{"formula": "geikielite (magnesium titanate)", "sg": "R3̄", "xc": "r2SCAN meta-GGA", "Wulff shape elongation": 1, "degree of flatness of the equilibrium particle shape": 1.29, "fraction of the Wulff shape covered by the predominant {hkl} family [%]": 36, "mean specific surface energy of the Wulff polyhedron [J/m²]": 1.273, "E_f of a 5 nm nanoparticle [eV atom⁻¹]": -3.136, "ECS sphericity": 0.93}
{"formula": "α-Hg", "sg": "R-3m", "case": "(11-23) surface", "xc": "r2SCAN+rVV10", "remark": "perhaps lowered by a distortion", "surface formation energy [J/m²]": 0.5}
{"formula": "CaMg₁₅Sn₁₆O₄₈", "sg": "R3", "xc": "r2SCANh", "E_form [eV atom⁻¹]": -2.3}
{"formula": "ordered Sr₀.₂₅Ca₀.₇₅NiS₂O₈", "sg": "C2", "xc": "r2SCAN+U", "mean atomic volume [Å^3/atom]": 12}
{"formula": "SrNb₂O₄", "sg": "Pbcm", "xc": "HSE06 hybrid DFT", "total (electronic + ionic) dielectric constant": 11}
{"formula": "KZr12Te16", "sg": "P-1", "xc": "r2SCAN meta-GGA", "volumetric mass density [g cm⁻³]": 6.16, "decomposition energy ΔEd (compound minus competing phases) [meV/atom]": -9, "crystal binding energy relative to isolated atoms [eV atom⁻¹]": 4.74, "density of states at the Fermi energy [per eV per atom]": 0.44}
{"formula": "orthorhombic silver indium sulfide", "xc": "G0W0@r2SCAN", "calculated difference between the direct and fundamental G0W0 band gaps without excitonic effects [eV]": 0.00}
{"formula": "beta-gallium(III) selenide", "sg": "Cc", "xc": "r2SCANh", "calculated band-gap energy [eV]": 2.2, "experiment": "band gap = 1.98 eV (β, 300 K, indirect, optical absorption)"}
{"formula": "Cs2ZnOs(CN)6", "sg": "Fm-3m", "xc": "r2SCAN meta-GGA", "magnetic moment per atom [μB/atom]": 0.0}
{"formula": "LiVMoO₆", "sg": "Cm", "xc": "r2SCAN+rVV10", "magnetic moment per atom [μB/atom]": 0.0}
{"formula": "CeFe₄Al₈(100) surface", "sg": "I4/mmm", "xc": "RPBE", "RPBE adsorption energy of H [eV]": -0.559}
{"formula": "Fe₃Ir₈", "sg": "C2/m", "xc": "r2SCAN meta-GGA", "mean atomic volume [Å^3/atom]": 14}
{"formula": "ordered Mg₀.₂₅Cd₀.₂₅Zn₀.₅Te", "sg": "I4̄", "case": "neutral Te vacancy", "xc": "r2SCAN+rVV10", "vacancy-induced change in total magnetic moment [μB]": 0.00}
{"formula": "Na₂RuONBr₅", "sg": "Pnma", "xc": "r2SCAN+rVV10", "E_form [eV atom⁻¹]": -0.9}
{"formula": "inverse spinel copper cobaltite", "sg": "Imma", "case": "double counting: following, kelvin: 600", "xc": "r2SCAN+DMFT at 600 K, paramagnetic", "DMFT spectral gap in the paramagnetic state [eV]": 2.1, "largest persistent on-site moment along one axis in the paramagnetic DMFT solution [μB]": 2.78, "highest DMFT-calculated instantaneous local moment along the quantization axis [μB]": 2.82, "experiment": "CuCo2O4 (spinel, Fd-3m): optical gap = 1.38 eV (powder, direct transition, 32 nm crystallites, diffuse reflectance)"}
{"formula": "diyttrium carbide", "sg": "R3̄m", "xc": "DFT-LDA", "mean atomic volume [Å^3/atom]": 22, "experiment": "volume = 22.71 Å³/atom (diffraction)"}